DFT results

GFN1-xTB (tight binding) predicts that a sheet of PtSe2 has a mean in-plane Young's modulus of the sheet of 46.31 N/m.

MACE-MPA-0+D3(BJ) (machine-learned potential) gives Sc2In2AlN5 (C2/m) a volume of 11.3 Å³/atom.

EAM (force field) gives TiTa (Cmmm) ([100] axis strained by -2.4%, remaining dimensions unchanged) a lowest optical phonon at the zone centre (negative if imaginary) of 67.93 cm⁻¹.

DFT-r2SCAN gives Ge5C7 (Cm) a shortest distance from C to its first shell of neighbours of 1.340 Å and a longest distance from C to its first shell of neighbours of 2.171 Å.

DFT-PBE predicts that Zr3GeO8 (I-42m) (+2% uniaxial strain along [110], other dimensions held) has an energy relative to the unstrained cell of 4.514 meV/atom and a uniaxial stress, positive in tension of 6.675 GPa.

WC predicts that W3Re (P2/m) ((001) in-plane biaxial strain of -1%) has a density of states within about 0.2 eV of the Fermi level of 0.708 states/eV per atom and a mean Fermi velocity of 6.245 10⁵ m/s.

DFT-r2SCAN gives PbCaZr2O6 (P4/mmm) a volume of 14.1 Å³/atom.

AM05 predicts that FeNiB2 (Amm2) (-2% uniaxial strain along [010]) has a magnetic moment of 0.16 μB/atom.

DFT-PBEsol gives Mn2Pt3Ni3 (P4mm) (+3% uniaxial strain parallel to [100]) a density of states within about 0.2 eV of the Fermi level of 1.026 states/eV per atom, a spin polarisation near the Fermi level of 14.99 %, a largest spin moment on one atom of 3.431 μB, an energy relative to the unstrained cell of 6.553 meV/atom and a uniaxial stress, positive in tension of 5.505 GPa.

DFT-PBEsol gives Sr3CaHF7 (Amm2) an electron effective mass of 1.66 m_e.

DFT-PBEsol predicts that SiGeN2O (P21) ((100) in-plane biaxial strain of +1%) has an electron effective mass of 0.42 m_e.

MACE-MPA-0 (machine-learned potential) gives Ba2BiTaO6 (I4/m) a formation energy of -2.69 eV/atom.

DFT (LDA) gives K2TaNbO6 (P4mm) a formation energy of -2.94 eV/atom.

DFT-PBEsol gives CoAgCu (Imm2) (at 3 GPa) a longest distance from Cu to its first shell of neighbours of 2.888 Å and a change in volume of -1.838 %.

TPSS gives SbSI (P21/m) (-0.5% uniaxial strain parallel to [100]) a calculated smallest direct gap of 1.586 eV. In the lab, unstrained SbSI (phase not stated) shows a smallest direct gap of 2.03 eV (thermoabsorption).

r2SCAN+D3(BJ) gives Bi2Te3-type In2Te3 a volume of 30.9 Å³/atom. In experiments on In2Te3 (F-43m), the volume is 35.18 Å³/atom (diffraction).

DFT-PBE gives AlYO3 (P3m1) a volume of 12.6 Å³/atom. As measured, AlYO3 (P63/mmc) has a volume of 12.34 Å³/atom (diffraction).

DFT-PBE gives MgSb2O6 (P42/mnm) (-1.5% biaxial strain in the (001) plane) a strain normal to the (001) plane of 0.916 %.

r2SCAN0 gives tetragonal PbTiO3 (P4mm) (+1% biaxial strain in the (110) plane) a calculated band gap of 3.95 eV.

DFT-r2SCAN gives Heusler Ni2ZnGe (external pressure of 3 GPa) a density of states within about 0.2 eV of the Fermi level of 0.432 states/eV per atom and a mean Fermi velocity of 6.980 10⁵ m/s.

DFT (LDA) predicts that Mg2SSe (P3m1) has a volume of 23.6 Å³/atom.

MACE-MPA-0 (machine-learned potential) gives rutile-type ZrO2 (P42/mnm) an energy relative to the P21/c structure of 45.12 meV/atom.

PBE+U predicts that Na2InCrO4 (C2/m) (+1.5% biaxial strain in the (001) plane) has a largest spin moment on one atom of 2.881 μB.

PBE+D3(BJ) gives AlB7P8 (Imm2) a formation energy of 0.19 eV/atom.